Computed values

## iron(III) oxide (space group C2/m)
r2SCAN meta-GGA results
cell volume per atom: 10.9 Å^3/atom
measured: Fe2O3 (R-3c): volume 10.06 Å³/atom (diffraction)